Calculations on a neutral La interstitial in La6SnO12 [R-3] (38-atom cell, from the pure elements) with r2SCAN yield a formation energy of -8.43 eV. With WC, we obtain for the (11-20) surface of MgB [R-3m] (7.8 Å film) a computed band gap of 0.00 eV. With BEEF-vdW, we obtain for NiCr2O4 [I41/amd] a density of states within about 0.4 eV of the Fermi level of 1.006 states/eV per atom, a spin polarisation near the Fermi level of 2.51 % and a largest spin moment on one atom of 2.688 μB. Experimentally, NiCr2O4 (Fddd) has an ordered moment of 1.83 μB (for Ni, 2 K, neutron powder diffraction). With HSE06, we obtain for the (11-20) surface of tantalum vanadium molybdenum carbide (TaVMoC2) [R3m] (4.5-Å-thick slab) (remark: doubtful: it includes the strain energy of another functional's geometry) a surface energy of 3.24 J/m2. With r2SCAN+D3(BJ), we obtain for the Ti-Ru-Al compound TiRu3Al2 [P4/mmm] a density of states within about 0.2 eV of the Fermi level of 0.637 states/eV per atom. Calculations on a 2D form of LiO2Cl [P42/ncm] (layer count 2) with MVS yield an electron effective mass of 0.90 m_e. Calculations on Pb_Ga in Sr3Ga3Ge2TaO14 [P321] (1 of 6 replaced) with BLYP (remark: doubtful: it includes the strain energy of another functional's geometry) yield a substitution energy of 3.17 eV. Calculations on the (100) surface of rubidium copper oxide (RbCuO2) [C2/c] (6.4-Å-thick slab) with PBEsol yield an ionization potential of 2.71 eV. With PBEsol, we obtain for V_Zn^{0} in Cu2ZnSiSe2Te2 [Fmm2] (32-atom simulation cell) a mean outward shift of the defect site's first shell of neighbours of -0.166 Å and a largest shift of a host atom of 0.305 Å. With LDA, we obtain for the (10-10) surface of Nb-W-Mo compound Nb2W4Mo3 [P-3m1] (7.8-Å-thick slab) a density of states within about 0.2 eV of the Fermi level of 0.840 states/eV per atom. Calculations on the (001) surface of Sc-Ag-Zn compound ScAg2Zn [Cmcm] (4.6-Å-thick slab) with PBEsol yield a density of states within about 0.2 eV of the Fermi level of 0.690 states/eV per atom. Calculations on Ba_Sr in orthorhombic SrHfO3 [Pnma] (1 of 8 replaced) with r2SCAN+rVV10 yield a substitution energy of 0.19 eV. Calculations on the (0001) surface of Mg-Ag-Al compound MgAg4Al2 [R-3m] (20.8-Å-thick slab) with v2-sregTM yield a work function of 3.95 eV. Calculations on Ti_Fe^{0} (site 3 of 4) in Ti-Fe-Pt compound Ti3Fe8Pt [P3m1] (pure-element reservoirs, 36-atom supercell) with PBEsol yield a formation energy of 0.22 eV. Calculations on the (10-10) surface of Fe-Co-Pt compound FeCo4Pt [P6/mmm] (3.5-Å-thick slab) with PBEsol yield a magnetic moment of 1.81 μB/atom. With r2SCAN+D3(BJ), we obtain for a 2D form of YHBrI [P63mc] (1L) a cleavage energy of 0.24 J/m2. Calculations on the (001) surface of Pt-Ni-Cu compound Pt5NiCu6 [Immm] (5.7-Å-thick slab) with PBEsol yield a mean distance to the nearest neighbour of 2.547 Å, a distance between the film's outermost nuclei of 3.739 Å and a shortest distance between two atoms of 2.528 Å. With HISS, we obtain for V_Co^{0} in cobalt silicide (CoSi4) [P3121] (30-atom simulation cell) (remark: doubtful: the average over energy may be far from the value at the Fermi level itself, and can even change the other way) a density of states within about 0.4 eV of the Fermi level of 0.202 states/eV per atom. Calculations on a 2D form of 1T-PtSe2 [P-3m1] (1L) with r2SCAN yield an electron affinity of 4.42 eV. Calculations on the (100) surface of Au-Ag-In compound AuAg4In [Cmmm] (4.1-Å-thick slab) with HSE06 yield a computed band gap of 0.00 eV. Calculations on S_O (site 1 of 2) in strontium iridium oxide (Sr3IrO6) [R-3] (1 of 24 replaced) with HSE06 (remark: not the ground state) yield a lattice constant a of 9.891 Å, a lattice constant c of 11.51 Å, a mean distance from the doped site to its nearest neighbour of 2.313 Å and a change in volume per atom of 2.556 %. With r2SCAN, we obtain for the Ti-Nb-Fe-Co compound Ti6Nb3Fe2Co [Cmmm] (remark: doubtful) a volume of 15.4 Å³/atom. Calculations on the Ca-Sc-Au compound CaScAu4 [P4/mmm] with TM (remark: doubtful: it includes the strain energy of another functional's geometry) yield a formation energy of -0.60 eV/atom. Calculations on V_Sr^{0} (20-fold site) in Sr-Pt compound SrPt3 [R-3m] (36-atom simulation cell) with HSE06 yield a density of states within about 0.4 eV of the Fermi level of 0.421 states/eV per atom. With r2SCAN, we obtain for Mn substituting for Ti (site 1 of 2) in Ti3Pt2PdZn2Al [Amm2] (11.1% Mn) (remark: doubtful: the cells may be in different spin or electronic states, so their differences needn't come from the stated change) a lattice constant a of 2.837 Å, a lattice constant b of 12.86 Å, a lattice constant c of 7.419 Å, a mean distance from the doped site to its 13 nearest neighbours of 2.824 Å and a change in volume per atom of 0.271 %. Calculations on Sc4IrNi2 [R-3m] with LDA (remark: doubtful: it includes the strain energy of another functional's geometry) yield a formation energy of -0.58 eV/atom. Calculations on titanium palladium silicide (Ti2PdSi2) [P4/mbm] with r2SCAN yield a lattice constant a of 6.238 Å and a lattice constant c of 3.781 Å. With r2SCAN, we obtain for the Sr-In-Bi compound SrInBi2 [P4/mmm] a lattice constant a of 5.067 Å and a lattice constant c of 4.872 Å. With WC, we obtain for the (010) surface of V-Au compound VAu [P21/m] (4.1-Å-thick slab) a work function of 4.13 eV. With PBEsol, we obtain for the (010) surface of SrAu2AgGe [Imm2] (9.0 Å film) a density of states within about 0.2 eV of the Fermi level of 0.432 states/eV per atom. With r2SCAN, we obtain for V_Zn^{0} (7-fold site) in Ba-Zn-Sn compound Ba2Zn6Sn3 [P31m] (pure-element reservoirs, 33-atom supercell) a formation energy of 0.77 eV. With HSE06, we obtain for the (010) surface of Zr3Ir2NiZnAl2 [Amm2] (18.3-Å-thick slab) (remark: doubtful: it includes the strain energy of another functional's geometry) a surface energy of 2.37 J/m2.